Calculated properties

Task: estimate the GGA-PBEsol result for TlCuO in Cmme.
Answer: lowest optical phonon at the zone centre (negative if imaginary) -52.19 cm⁻¹

Q: What does PET-MAD-S 1.6 (machine-learned potential) give for TiW in P21/m (+1% biaxial strain in the (001) plane)?
A: The lowest optical phonon at the zone centre (negative if imaginary) is 128.8 cm⁻¹.

Task: estimate the PET-OMAD-S (machine-learned potential) result for LiNbS3 in No. 161.
Answer: volume 18.8 Å³ per atom

Q: What does GGA-PBEsol give for hexagonal chromium disilicide (uniaxial [0001] strain of +2%)?
A: The energy relative to the unstrained cell is 5.265 meV/atom and the uniaxial stress, positive in tension is 7.203 GPa.

Q: What does GGA-PBE give for In4AlP3As2 in No. 160 (under biaxial strain of -0.8% in the (0001) plane)?
A: The lattice constant a is 4.180 Å, the lattice constant c is 51.82 Å, the density is 4.633 g/cm³, the mean distance to the nearest neighbour is 2.531 Å, the shortest distance from P to its first shell of neighbours is 2.376 Å and the longest distance from P to its first shell of neighbours is 2.575 Å.

Q: What does GGA-PBE give for SrAgAs in P63/mmc?
A: The volume is 25.8 Å³ per atom.
When SrAgAs (P63/mmc) is measured, the volume is 24.55 Å³/atom (diffraction).

Task: estimate the MS2 result for a sheet of CrSBr (+1.2% uniaxial strain in its plane, at right angles to a shortest lattice vector).
Answer: largest spin moment on one atom 2.757 μB

Q: What does PBE+U give for Sc2MoN2O2 in P-6m2 (at 2.5 GPa)?
A: The density of states within about 0.2 eV of the Fermi level is 0.271 states/eV per atom and the largest spin moment on one atom is 0.318 μB.

Q: What does PBE+D3(BJ) give for NbPtSe4 in No. 10 (external pressure of 2 GPa)?
A: The density of states within about 0.2 eV of the Fermi level is 0.629 states/eV per atom.

Task: estimate the PET-MAD-S 1.6 (machine-learned potential) result for InAlO3 in P63/mmc.
Answer: shear modulus (Hill average) 99.08 GPa, Young's modulus (Hill average) 255.7 GPa, elastic constant C11 315.5 GPa, elastic constant C12 155.9 GPa, elastic constant C13 139.2 GPa and elastic constant C33 329.2 GPa

Task: estimate the PBEsol+U result for BaSrTi2O6 (BST 50/50) in No. 160 ((0001) in-plane biaxial strain of +2%, no out-of-plane cell relaxation).
Answer: mean electron effective mass 1.29 electron masses

Q: What does TPSS give for rock-salt lithium bromide (external pressure of 1.5 GPa) (remark: doubtful)?
A: The hole mass (harmonic mean over directions) is 0.834 m_e.